Simulation summary

1. Ba₅Bi₆O₁₈ (R3, No. 146): r²SCAN V/N 16 A^3/atom
2. ScIn2S4 (P1): r²SCAN+rVV10 V/N 23 A^3/atom
3. Te₂S (C2, No. 5), temperature: 300: r²SCAN+rVV10 largest eigenvalue of κ_lat (r2SCAN, phonon BTE, T = 300 K) 3.41 W/(m K), isotopically pure average lattice thermal conductivity at 300 K (r2SCAN, BTE) 2.23 W/(m K), four-phonon scattering fraction for heat-carrying modes at 300 K from the Boltzmann transport equation with r2SCAN 10.3 %, mean free path above which phonons carry half of the heat at 300 K (Boltzmann transport, r²SCAN) 19.4 nm, a-axis lattice thermal conductivity at 300 K (r2SCAN, phonon BTE) 2.01 W/(m K), lattice thermal cond. κ_latt ∥ b (T = 300 K, r2SCAN, Boltzmann eq.) 1.20 W/(m K)
4. AsTe2 (P21/c): r²SCAN+rVV10 B0 18 GPa
5. W₃Si₂O₁₃ (P1̄, No. 2): r²SCAN+U modulus of elasticity in shear 44 GPa, E 99 GPa
6. SrC₆F (P6₃/mmc, No. 194): phonons alone in r²SCAN, at 300 K r2SCAN electron mean free path at 300 K 19.8 nm
7. K₃As₄OBr₂Cl₄F₇ (P1, No. 1), gap: HSE06, wavelength: 589, thickness: 500: r²SCAN theoretical Kane energy EP of the lowest direct interband transition 0.38 eV
8. Ba2HgTe3 (Pnma): r²SCAN D_calc 6.20 g cm⁻³, energy above the convex hull of competing phases 13 meV atom⁻¹, cohesive energy Ec 3.36 eV per atom
9. LiNiCrF₆ (P4₂nm, No. 102): r²SCAN+U D_calc 4.00 g cm⁻³, energy above the convex hull of competing phases -15 meV atom⁻¹
10. trifluorosulfonium tetrafluoroborate ((SF₃)(BF₄)) (F23, No. 196): optB86b-vdW heat of formation -2.2 eV per atom; vs experimental value: (SF3)(BF4) (phase not stated): formation enthalpy -2025 kJ/mol (298 K)
11. K₃Sr₂P (R3̄m, No. 166): r²SCAN V/N 57 A^3/atom
12. PdPt2 (P63/mmc): r²SCAN net spin moment 0.0 Bohr magnetons per atom
13. BaMg₂P₂ (P3̄m1, No. 164): r²SCAN with independent particles and G0W0's gap, at long wavelengths long-wavelength birefringence in the independent-particle approximation 0.051, independent-particle refractive index in the long-wavelength limit 2.59
14. Nd₇Mn₉O₂₈ (Pm, No. 6): r²SCAN+U, Reuss's bound at 300 K bulk modulus at 300 K (Reuss average, r2SCAN+U) 177.9 GPa
15. TlLa₂Mo₂O₈(AsO₄) (C2/c, No. 15): r²SCAN D_calc 5.92 g cm⁻³, energy above the convex hull of competing phases 31 meV atom⁻¹, cohesive energy Ec 5.70 eV per atom
16. LiHgGaTe₃ (C222₁, No. 20): DD-r²SCANH with spin-orbit coupling theoretical band gap 1.5 eV
17. aluminum fluoride (AlF₃) (Fd3̄m, No. 227), temperature: 300, grain: 1: Boltzmann equation in r²SCAN average κL at 300 K (BTE, r2SCAN) 13.92 W/(m K), lattice thermal conductivity along the least conductive direction at 300 K (BTE, r2SCAN) 13.92 W/(m K), max-to-min anisotropy ratio of the phonon thermal conductivity at 300 K from r²SCAN BTE calculations 1.00, mean relative phonon linewidth at 300 K (BTE, r2SCAN) 1.00 %, relative coherence contribution to the lattice thermal conductivity at 300 K (BTE, r2SCAN) 5.45 %, average lattice thermal conductivity at 300 K for a grain size of 1 nm (BTE, r2SCAN) 1.54 W/(m K); vs experimental value: AlF3 (phase not stated): thermal conductivity 0.31 W/(m K) (cross-plane, 0.194-0.544 um film on sapphire)
18. MgSb₂Te₂Se₂ (R3̄m, No. 166), temperature: 600, bands: hse06, carriers: electrons, doping: 19: phonons at Γ and the response to a field (r²SCAN+rVV10) total (electronic + ionic) dielectric constant passed to AMSET 69.1, effective PO phonon energy ħω_PO 21 meV
19. BaPt(CN)₄ (P4/mcc, No. 124): HSE theoretical min. direct gap 3.54 eV, theoretical band gap including spin-orbit coupling 3.32 eV
20. MgGaAsTe (Pca2₁, No. 29): r²SCAN+rVV10 heat of formation -0.7 eV per atom
21. LuNbO3 (Amm2): r²SCAN with independent particles and HSE06's gap, where absorption reaches 1 per μm (remark: by direct transitions alone, 0.04 eV above the indirect gap) photon energy at α = 1 × 10⁴ cm⁻¹ 2.25 eV
22. MnNiSn (Cmcm), (112) surface: r²SCAN workfunction 4.3 eV
23. Mg₂PdH₄ (C2/c, No. 15): r²SCAN D_calc 3.48 g cm⁻³, energy above the convex hull of competing phases 29 meV atom⁻¹, cohesive energy Ec 2.70 eV per atom
24. LiZnP (F-43m): HSE theoretical band gap 1.9 eV; vs experimental value: band gap 2.04 eV (half-Heusler)
25. Bi₂₄V₂O₄₁ (P222, No. 16): r²SCAN heat of formation -1.4 eV per atom
26. Nd2PdPtO5 (P41), temperature: 300: r²SCAN largest eigenvalue of κ_lat (r2SCAN, phonon BTE, T = 300 K) 6.67 W/(m K), isotopically pure average lattice thermal conductivity at 300 K (r2SCAN, BTE) 6.33 W/(m K), four-phonon scattering fraction for heat-carrying modes at 300 K from the Boltzmann transport equation with r2SCAN 5.2 %, mean free path above which phonons carry half of the heat at 300 K (Boltzmann transport, r²SCAN) 71.0 nm, a-axis lattice thermal conductivity at 300 K (r2SCAN, phonon BTE) 6.01 W/(m K), lattice thermal cond. κ_latt ∥ b (T = 300 K, r2SCAN, Boltzmann eq.) 6.01 W/(m K)
27. ScSiS (P3m1): GGA-PBEsol modulus of elasticity in shear 53 GPa, E 136 GPa
28. Rb₃KBa₄Ti₄Nb₄O₂₄ (R3m, No. 160): r²SCAN heat of formation -3.1 eV per atom
29. ScSbO₄ (P2₁2₁2, No. 18): DD-r²SCANH with spin-orbit coupling DD-r2SCANH minimum direct gap minus fundamental gap 0.00 eV
30. Cd₂AuGaTe₄ (I4̄, No. 82): r²SCAN+rVV10 D_calc 6.49 g cm⁻³, cohesive energy Ec 2.77 eV per atom
31. germanium monosulfide (GeS) (Cmcm, No. 63), start: r²SCAN: G₀W₀@r²SCAN G0W0-corrected r2SCAN minimum direct band gap 1.29 eV, Eg,dir − Eg (G0W0 on r2SCAN) 0.21 eV; vs experimental value: GeS (Pnma): smallest direct gap 1.59 eV (single crystal, 295 K, photoreflectance)
32. LaSbSiO₆ (P312, No. 149): r²SCAN theoretical band gap 4.7 eV